Simulation summary

DFT (PBEsol) gives GaBAsSb (Pmm2) a lowest ω_opt(Γ) (< 0 if imaginary) of 65.44 cm-1. r2SCAN+SOC predicts that beta-silicon nitride has a V/N of 10.4 A^3/atom. In the lab, Si3N4 (P63/m) shows a volume of 10.40 Å³/atom (295 K, diffraction). DFT (LDA) gives copper zinc silicon sulfide (Pc, no. 7) (+2% axial strain in the [100] direction) a strain energy per atom of 3.458 meV/atom and a uniaxial stress (+ tensile, − compressive) of 3.235 GPa. rVV10 gives Sb4S3SeTe2 (R3m) a V/N of 28.4 A^3/atom. DFT (r2SCAN) predicts that Al3Ni4W (I4/mmm, no. 139) has a lowest ω_opt(Γ) (< 0 if imaginary) of 81.23 cm-1. mBJ gives Mg6SiO8 (Fm-3m) a computed energy gap of 7.29 eV. r2SCAN+rVV10 predicts that TiNbHfN3 (P312, no. 149) has a ΔH_f of -1.48 eV per atom. DFT (PBEsol) predicts that VMo4TaC3 (P3m1, no. 156) has an elastic stiffness c33 of 481.9 GPa, an elastic stiffness c44 of 132.7 GPa, a Voigt-Reuss-Hill Poisson ratio ν_VRH of 0.262, a longitudinal wave speed c_L in a polycrystal of 6.989 km s⁻¹, a speed of sound (shear waves, polycrystal) of 3.969 km s⁻¹ and a Θ_D (elastic) of 570.5 K. DFT (r2SCAN) predicts that NbZr5N6 (P-6m2, no. 187) has an intrinsic resistivity at 300 K of 45.7 μΩ cm. DFT (PBEsol) gives TiNb2SiC4 (P3m1, no. 156) an incompressibility of 188 GPa. DFT (LDA) predicts that Sr2BrCl3 (P-4m2, no. 115) has a ΔH_f of -2.67 eV per atom. MACE-MPA-0 (machine-learned potential) predicts that BaLu2S4 (Fd-3m) has an elastic stiffness c11 of 45.00 GPa, an elastic stiffness c12 of 50.96 GPa and an elastic stiffness c44 of 11.97 GPa.